DFT results

## ferroelectric LiTaO3 (R3c, No. 161)
HSE06 results
calculated electronic band gap: 5.43 eV
lab value: band gap 4.7 eV

## orthorhombic LiCaSb (Pnma, No. 62)
HSE06 results
calculated electronic band gap: 1.22 eV

## tetragonal AgZn2AlSe4 (I-42m, No. 121)
r2SCAN+rVV10 results
shear modulus μ: 23 GPa
elastic modulus: 63 GPa

## cubic ZnCoFe4O8 (F-43m, No. 216), temperature: 300, mass of: Fe, mass: 30.0
Boltzmann equation in the hybrid HSE06, with Fe's mass set to 30 results
mean relative phonon linewidth at room temperature (BTE, HSE06, one element's mass changed): 1.77 %
relative coherence contribution to the lattice thermal conductivity at room temperature (BTE, HSE06, mass of one element modified): 3.95 %
four-phonon scattering fraction for heat-carrying phonons at room temperature (BTE, HSE06, one element's mass changed): 4.3 %
median mean free path for heat conduction at room temperature from the phonon Boltzmann equation with HSE06 and a modified mass for one element: 126.5 nm

## Ag2GeTeS2 (Imm2)
r2SCAN with the gap of HSE06, with independent particles results
thin-film extinction coefficient (k) at λ = 365 nm: 0.69
365 nm refractive index (RI) of the film: 2.99

## RbPO3 (P21/c)
r2SCAN results
volume per atom: 16.6 A^3/atom
lab value: volume 16.50 Å³/atom (diffraction)

## orthorhombic Zr2Ga3 (Fdd2, No. 43)
isotropic Eliashberg theory in r2SCAN results
Tc from the isotropic Eliashberg equations using r2SCAN with any SOC correction applied: 0.1 K

## orthorhombic SrSi2O5 (Cmce, No. 64)
G0W0 from r2SCAN (with r2SCAN's spin-orbit coupling added) results
calculated direct QP gap (G₀W₀+SOC): 7.66 eV
calculated Eg,dir − Eg (G0W0+SOC): 0.00 eV

## orthorhombic MoNi2Rh (Pmm2, No. 25)
r2SCAN results
heat of formation: -0.10 eV per atom

## tetragonal Zn2GeSe4 (I-42m, No. 121)
HSE06 results
calculated electronic band gap: 2.53 eV

## hexagonal Gd3WO6(BO3) (P63, No. 173), (11-21)-oriented surface
r2SCAN results
E_surf: 1.07 J m-2

## tetragonal TaFePt6 (P4/mmm, No. 123)
r2SCAN results
heat of formation: -0.49 eV per atom